Computed values

The (010) face of beryllium mercury zinc sulfide Be2HgZnS4 (Cm, monoclinic) (t_film = 7.3 Å) was studied in r²SCAN, where its ionisation energy equals 6.4 eV.
A hafnium dopant on a calcium site (site 1 of 3) in Ca6Si2O (P21/c, monoclinic) (1 out of 24) was studied in HSE, where its computed E_LUMO − E_HOMO equals 0.113 eV, its total magnetic moment per cell equals 2 μ_B and its largest on-site spin moment equals 0.257 μ_B.
Co6PdNi intermetallic (P3m1, trigonal) was studied in GGA-PBEsol, where its lowest optical-branch frequency at the BZ center (negative for an imaginary mode) equals 58.65 1/cm.
The (100) face of magnesium cadmium zinc sulfide Mg2Cd2ZnS5 (Imm2, orthorhombic) (t_film = 6.0 Å) was studied in r²SCAN, where its EA equals 3.6 eV.
Within r²SCAN, MgZrSc5Sn (Amm2) is found to have a bulk modulus of 65 GPa.
Experiment gives PrRh2Si2 (I4/mmm) an ordered moment of 2.99 μB (polycrystal, for Pr, neutron diffraction). Within PBEsol+U, the praseodymium rhodium silicide PrRh2Si2 (I4/mmm, tetragonal) is found to have a mean density of states in a window of roughly ±0.2 eV centred on EF of 0.464 states/eV per atom, a spin polarization near the Fermi level of -1.29 % and a largest on-site spin moment of 1.925 μ_B.
The (010) face of lithium vanadium titanium selenide LiVTiSe4 (Cm, monoclinic) (t_film = 3.5 Å) was studied in MACE-MPA-0 (machine-learned potential), where its surface energy γ equals 0.2 J m⁻².
Within MVS, TiHg (P4/mmm) (remark: doubtful) is found to have a magnetic moment per atom of 0.6 μB per atom.
Within GGA-PBEsol, a molybdenum dopant on a vanadium site in barium vanadium phosphide BaV2P2 (I4/mmm, tetragonal) (1 out of 10) is found to have a substitution energy E_sub of 0.4 eV.
Within v2-sregTM, ReB2-type RuB2(11-20) surface (t_film = 8.7 Å) is found to have a mean density of states in a window of roughly ±0.2 eV centred on EF of 0.303 states/eV per atom.
InAl4As2Sb3 (Cm, monoclinic) was studied in r²SCAN, where its unit-cell parameter a equals 7.402 Å, its b lattice parameter equals 4.288 Å, its c-axis length equals 17.70 Å, its density ρ equals 4.404 g/cm³, its average nearest-neighbor distance ⟨dNN⟩ equals 2.567 Å and its average distance from In to its 4 nearest neighbors equals 2.752 Å.
Within HSE, the neutral gold vacancy in La2Au3Zn6 intermetallic (P31m, trigonal) (pure-element reservoirs, 33-atom supercell) (remark: doubtful: it includes the strain energy of another functional's geometry) is found to have a defect formation energy of 1.4 eV.
In the lab, In0.5Ga0.5N (alloy, wurtzite, P63mc) shows a band gap of 1.75 eV (film, 295 K, optical absorption). Within HSE, an arsenic dopant on a nitrogen site (site 8 of 8) in indium gallium nitride InGaN2 (Cm, monoclinic) (1 out of 16) is found to have a computed max. energy gap near EF of 0.722 eV and a computed E_LUMO − E_HOMO of 0.722 eV.
Within SevenNet-l3i5 (machine-learned potential), the (110) face of NbMnRuIr intermetallic (F-43m, cubic) (t_film = 4.4 Å) is found to have a surface energy γ of 2.2 J m⁻².
Within HSE, the rubidium magnesium iron hydride Rb2MgFeH6 (P-3m1, trigonal) is found to have a unit-cell parameter a of 6.015 Å, a c-axis length of 4.783 Å, a density ρ of 2.849 g/cm³, an average nearest-neighbor distance ⟨dNN⟩ of 1.929 Å and an average distance from Rb to its 9 nearest neighbors of 2.981 Å.
Within LDA, InGeO3(10-10) surface (P-31m, trigonal) (t_film = 4.6 Å) is found to have a computed electronic band gap of 1.0 eV.
Within GGA-PBEsol, IrCo3Ni intermetallic (R3m, rhombohedral) is found to have a bulk modulus of 252 GPa.
F substituting for C in HfZrCS (P-6m2) (1 in 8) was studied in r2SCAN+SOC, where its substitution energy E_sub equals 0.2 eV.
Within MACE-MPA-0 (machine-learned potential), mu-Nb7Fe6 is found to have an E_form of -0.1 eV/atom.
the cobalt platinum silicide CoPtSi (F-43m, cubic) was studied in MACE-MPA-0 (machine-learned potential), where its lowest optical-branch frequency at the BZ center (negative for an imaginary mode) equals 206.7 1/cm.
Within optPBE-vdW, the neutral boron vacancy in Ga2AlBAs4 (R3m, rhombohedral) (pure-element reservoirs, 72-atom supercell) (remark: doubtful: it includes the strain energy of another functional's geometry) is found to have a defect formation energy of 0.0 eV.
Within TM, Pt substituting for Rh (next to 11 Nb and 3 Rh) in Nb13Rh3 (Amm2) (1 in 6) is found to have a mean density of states in a window of roughly ±0.4 eV centred on EF of 0.856 states/eV per atom.
Within r²SCAN, In8Ga4Sb5P7 (C2, monoclinic) is found to have an electron effective mass of 0.04 mₑ.
A (100)-cut slab of FePt2Ni intermetallic (~9 Å thick, outermost Fe replaced by Co) was studied in r²SCAN, where its magnetic moment per atom equals 1.1 μB per atom.